{"compound": "Nb₁₂InSn₃", "space_group": "Pmmm, orthorhombic", "method": "r²SCAN", "D_calc [g/cm³]": 8.82, "formation energy with respect to competing phases [meV per atom]": 11, "cohesive energy [eV atom⁻¹]": 5.77, "total density of states (TDOS) at EF [per eV per atom]": 1.43}
{"compound": "D0a NbNi₃ (001) surface", "system": "nonmagnetic calculation", "method": "r2SCAN+rVV10", "work function φ [eV]": 4.92}
{"compound": "VNiP", "space_group": "Pnma, orthorhombic", "method": "LDA", "D_calc [g/cm³]": 7.06, "formation energy with respect to competing phases [meV per atom]": -49, "total density of states (TDOS) at EF [per eV per atom]": 0.50}
{"compound": "Nb₆RuZn (113) surface", "space_group": "P4/mmm, tetragonal", "method": "r²SCAN", "surface formation energy [J m⁻²]": 2.26}
{"compound": "PbS₂", "space_group": "P4₂/nmc, tetragonal", "system": "start: HSE06", "method": "G₀W₀@HSE06", "smallest direct quasiparticle gap from G0W0 on top of HSE06 [eV]": 0.84, "smallest vertical gap relative to the band gap Eg, both from HSE06-based G₀W₀ [eV]": 0.00}
{"compound": "NaLi₂ScBr₆", "space_group": "C2, monoclinic", "method": "r2SCAN+rVV10", "atomic volume [Å³ per atom]": 26.1}
{"compound": "GeTe₂", "space_group": "P2₁/c, monoclinic", "method": "HSE06", "calculated Eg (direct) [eV]": 1.27, "bandgap calculated with spin–orbit coupling (SOC) [eV]": 1.02, "measured": "GeTe2 (phase not stated): optical gap = 0.81 eV (film, annealed at 120 °C, partly crystallised, Tauc plot)"}
{"compound": "Ti15NbN8", "space_group": "Imm2", "method": "r²SCAN", "D_calc [g/cm³]": 5.17, "formation energy with respect to competing phases [meV per atom]": 13, "cohesive energy [eV atom⁻¹]": 6.22, "total density of states (TDOS) at EF [per eV per atom]": 0.44}
{"compound": "Gd₂Ge₂O₇", "space_group": "P1, triclinic", "method": "r²SCAN", "shear modulus G [GPa]": 48, "modulus of elasticity [GPa]": 126}
{"compound": "HfMnB₃", "space_group": "Cmcm, orthorhombic", "method": "r²SCAN", "atomic volume [Å³ per atom]": 9.5}
{"compound": "AgIrS2", "space_group": "P21/m", "method": "DD-r2SCANH with spin-orbit coupling", "calculated bandgap energy [eV]": 1.64}
{"compound": "ZnBeO2", "space_group": "I-42d", "method": "r2SCAN (on a learned potential's structures, which DFT didn't relax again where its forces were small, with any size correction from that potential's own relaxations)", "interstitial Cu migration barrier along the lowest-energy path [eV]": 0.92}
{"compound": "Mg₂GeSiN₄", "space_group": "Pc, monoclinic", "method": "HSE06", "magnetization M [Bohr magnetons per atom]": 0.00}
{"compound": "Mn3Ga4", "space_group": "C2/m", "system": "(11-2) surface", "method": "r²SCAN", "remark": "on (11−2), O next to Mn, H to Ga and Mn", "DFT-r2SCAN reaction barrier for H₂O dissociation from the adsorbed molecular precursor [eV]": 1.05, "r2SCAN H₂O(g) dissociative chemisorption barrier [eV]": 0.41, "transition-state (TS) energy for H₂O splitting at the r2SCAN level [eV]": 0.407}
{"compound": "BaHgO₂", "space_group": "R-3m, rhombohedral", "method": "r²SCAN", "remark": "without LO-TO splitting", "highest Γ-point phonon frequency [1/cm]": 643}
{"compound": "SiTe", "space_group": "Pnma, orthorhombic", "method": "r2SCAN+D4", "bulk modulus [GPa]": 22}
{"compound": "Ga2SbP", "space_group": "P-4m2", "method": "HSE06", "calculated Eg (direct) [eV]": 0.86}
{"compound": "KMo₃Se₃ (10-10) surface", "space_group": "P6₃/m, hexagonal", "method": "r²SCAN", "work function φ [eV]": 3.14}
{"compound": "antiperovskite Sr3SnO", "space_group": "Pm-3m", "system": "(211) surface", "method": "r²SCAN", "surface formation energy [J m⁻²]": 0.80}
{"compound": "scheelite-type ScVO₄", "method": "QSGW", "QSGW direct band gap [eV]": 4.94, "measured": "ScVO4 (I41/amd): optical gap = 3.49 eV (77 K, lowest band of the luminescence excitation spectrum)"}
{"compound": "Pb₂SnO₆", "space_group": "C2/c, monoclinic", "method": "HSE06", "calculated Eg (direct) [eV]": 0.71, "bandgap calculated with spin–orbit coupling (SOC) [eV]": 0.68}
{"compound": "Sc₉Tl₃C₂", "space_group": "P-3m1, trigonal", "method": "r2SCAN+rVV10", "atomic volume [Å³ per atom]": 19.8}
{"compound": "Al2CS", "space_group": "R-3m", "method": "r²SCAN", "D_calc [g/cm³]": 2.57, "formation energy with respect to competing phases [meV per atom]": -31, "cohesive energy [eV atom⁻¹]": 5.17}
{"compound": "Gd₇MnSc₈O₁₆", "space_group": "R-3m, rhombohedral", "method": "r²SCAN", "shear modulus G [GPa]": 52, "modulus of elasticity [GPa]": 136}
{"compound": "Mn3Co4Ge", "space_group": "R-3m", "method": "r²SCAN", "formation enthalpy [eV atom⁻¹]": -0.20}
{"compound": "ordered Sn₀.₇₅Ge₀.₂₅O₂", "space_group": "Immm, orthorhombic", "method": "HSE06", "calculated bandgap energy [eV]": 2.88}
{"compound": "LaMn₂P₂", "space_group": "I4/mmm, tetragonal", "method": "r²SCAN", "largest site-resolved magnetic moment [μ_B]": 3.48, "saturation magnetization [T]": 0.00, "magnitude of the spin polarisation of the Fermi-level density of states [%]": 0.00, "E(lowest non-FM order) − E(FM) [meV per magnetic atom]": -202}
{"compound": "Lu₅Si₃C (0001) surface", "space_group": "P6₃/mcm, hexagonal", "method": "r²SCAN", "surface formation energy [J m⁻²]": 1.29}
{"compound": "V₂InC", "space_group": "P6₃/mmc, hexagonal", "method": "phonons alone in r2SCAN, at 300 K", "electron λ_mfp (300 K, r2SCAN) [nm]": 5.4}
{"compound": "Hf₆In₂N", "space_group": "P-3m1, trigonal", "method": "r²SCAN", "atomic volume [Å³ per atom]": 19.5}
{"compound": "B1 ZnO (100) surface", "method": "r2SCAN+rVV10", "E_vac − E_VBM (semilocal DFT) [eV]": 5.32, "EA (semi-local DFT) [eV]": 3.74, "measured": "ZnO (P63mc): ionisation energy = 7.7 eV (hole-blocking layer, quoted as HOMO level); ZnO (wurtzite, P63mc): electron affinity = 4.35 eV"}
{"compound": "Ni2HfSi", "space_group": "Pnma", "method": "r²SCAN", "shear modulus G [GPa]": 86, "modulus of elasticity [GPa]": 224}